First-principles data

We ran DFT (LDA) on ZnCr2O4 in I41/amd (remark: doubtful: it includes the strain energy of another functional's geometry) and found that its E_f is -2.2 eV/atom. Experiment gives ZnCr2O4 (Fd-3m) a formation enthalpy of -1539 kJ/mol (third-law analysis of published high-temperature equilibria).
We ran PBE+U on KNa3NiO3 in Cc, no. 9 and found that its largest local spin magnetic moment μ_spin is 1.620 μB.